Calculated properties

Calculations on manganese in Fm-3m, cubic with PBEsol yield a volume of 10.4 Å³/atom. Experiment gives Mn (I-43m) a volume of 12.21 Å³/atom (298 K, diffraction).
Calculations on GeSSe in P3m1, trigonal with PBE+D3(BJ) yield a lattice constant a of 3.505 Å, a lattice constant c of 5.830 Å, a density of 4.918 g/cm³, a mean distance to the nearest neighbour of 2.479 Å and a mean spacing of the layers of 5.830 Å. In experiments on GeSSe (β), the density is 3.6 g/cm³ (phase obtained by shock compression).
Calculations on Ga<sub>2</sub>Al<sub>6</sub>P<sub>7</sub>N in Cm, monoclinic with PBE yield a mean distance from N to its 4 nearest neighbours of 2.027 Å and a mean distance from P to its 4 nearest neighbours of 2.374 Å.
With WC, we obtain for a film, in (001) orientation, of indium (thickness ≈ 12 Å, Ag substituted for the outermost In) (remark: doubtful) a density of states within about 0.2 eV of the Fermi level of 0.314 states/eV per atom.
With MACE-MPA-0 (machine-learned potential), we obtain for In<sub>3</sub>AsSb<sub>2</sub>(10-10) in P-3m1, trigonal (7.1 Å slab) a surface energy of 0.29 J/m2.
Calculations on a nanosheet of PtSeS with PET-OMat-S (machine-learned potential) (remark: doubtful: the cell and its end members may not have kept one structure) yield an energy of mixing from PtS2 and PtSe2 as such sheets of 8.455 meV/atom.
Calculations on Sn3GeSe8 in C2/m with PBE+D3(BJ) yield a density of states within about 0.4 eV of the Fermi level of 0.175 states/eV per atom.
Calculations on ordered BaHf<sub>0.25</sub>Zr<sub>0.75</sub>S<sub>3</sub> in P-1, triclinic with r²SCAN yield a mean distance from Hf to its 6 nearest neighbours of 2.528 Å.
Calculations on the (11-20) surface of TaNbC in P3m1 (6.3 Å film) with PBE yield a mean distance to the nearest neighbour of 2.117 Å, a distance between the film's outermost nuclei of 4.580 Å and a shortest distance between two atoms of 2.083 Å.
With PET-MAD-S 1.6 (machine-learned potential), we obtain for GaAl<sub>2</sub>As<sub>3</sub>(100) in I-4m2, tetragonal (6.0 Å slab) a surface energy of 0.84 J/m2.
Calculations on ordered Ta<sub>0.5</sub>Nb<sub>0.5</sub>As<sub>0.5</sub>P<sub>0.5</sub> in Imm2, orthorhombic with PBE yield a density of states within about 0.2 eV of the Fermi level of 0.141 states/eV per atom.
Calculations on NiFeB<sub>2</sub> in Pmn2<sub>1</sub>, orthorhombic with r²SCAN+rVV10 yield a density of states within about 0.4 eV of the Fermi level of 0.417 states/eV per atom.
With PET-OMAD-S (machine-learned potential), we obtain for Ca substituting for Ba (Ca<sub>Ba</sub>) in TaBaO<sub>3</sub> in Pm-3m, cubic (1 in every 8 substituted) a substitution energy of 0.64 eV.
Calculations on LaLu5Al2O12 in Cm with PBE yield a volume of 13.2 Å³/atom.
With MACE-MPA-0 (machine-learned potential), we obtain for Si<sub>2</sub>As<sub>3</sub>PO<sub>14</sub> in P1, triclinic a volume of 10.9 Å³/atom.
Calculations on Ru substituting for Os in RbOs2O6 in I41/amd (1 in 8) with SCAN (remark: doubtful: the average over energy may be far from the value at the Fermi level itself, and can even change the other way) yield a density of states within about 0.4 eV of the Fermi level of 0.590 states/eV per atom.
Calculations on the (100) surface of HfO2 in P42/nmc (7.1 Å film) with PBEsol yield a surface energy of 1.18 J/m2.
With HSEsol, we obtain for marcasite-type ruthenium diantimonide(010) in Pnnm, orthorhombic (13.3 Å slab) (remark: doubtful: the step to a band edge, which was taken from another method's bands, may not hold here) an electron affinity of 4.83 eV.
Calculations on C substituting for N (C<sub>N</sub>) in WC-type niobium nitride (+1.5% biaxial strain in the (0001) plane, 1/18 doping) with PBE yield a substitution energy of 1.51 eV.
With TPSS, we obtain for AlCoO<sub>3</sub>(0001) in R-3, rhombohedral (12.9 Å slab) (remark: doubtful: it includes the strain energy of another functional's geometry) a surface energy of 1.59 J/m2.
Calculations on Ta3Zr2NbN3 in Cm with MACE-MPA-0 (machine-learned potential) yield a formation energy of -1.01 eV/atom.
Calculations on Sn<sub>2</sub>Mn<sub>6</sub>YSi<sub>2</sub>Ge<sub>2</sub> in P6/mmm, hexagonal with PW91 yield a density of states within about 0.4 eV of the Fermi level of 0.561 states/eV per atom, a spin polarisation near the Fermi level of 1.83 % and a largest spin moment on one atom of 2.091 μB.
With WC, we obtain for rock-salt yttrium antimonide(001) in Fm-3m, cubic (15.3 Å slab) a calculated band gap of 0.00 eV.
Calculations on the (0001) surface of Lu in P63/mmc (10.9 Å film) with PBE yield a mean distance to the nearest neighbour of 3.370 Å, a distance between the film's outermost nuclei of 8.152 Å and a shortest distance between two atoms of 3.370 Å.